According to r2SCAN+U, a neutral Ni vacancy in ZnNi3B4O10 (space group P1) (Ni-rich) has an E_f of 5.04 eV.

According to HSE, Ba3V2O8 (space group R-3m) has a computed smallest direct gap of 5.55 eV. Experiment gives it a band gap of 3.8 eV (powder, diffuse reflectance).

At the the study of a defect (r2SCAN, against HSE06's band edges, with one trapped carrier's self-interaction removed) level, Na at the Mg position (Na(Mg)) in Zn2MgSe3 (space group Cc) shows a formation energy of the defect with the Fermi level at mid-gap, under growth conditions that favour it of 0.43 eV.

At the r2SCAN+rVV10 level, niobium diselenide (NbSe2) (space group Pmmn) shows a largest site-resolved magnetic moment of 0.50 Bohr magnetons, a saturation magnetization of 0.01 T, an absolute spin polarisation at the Fermi level of 18 % and an energy advantage of parallel spin alignment over the best alternative arrangement of -4 meV per magnetic atom.